Simulation summary

vacancy-ordered double perovskite K2SnCl6 (space group Fm-3m), (001) plane strained biaxially by +2% / DFT (r2SCAN) / volume 28 Å³ per atom [expt.: unstrained K2SnCl6 (Fm-3m): volume = 27.64 Å³/atom (diffraction)]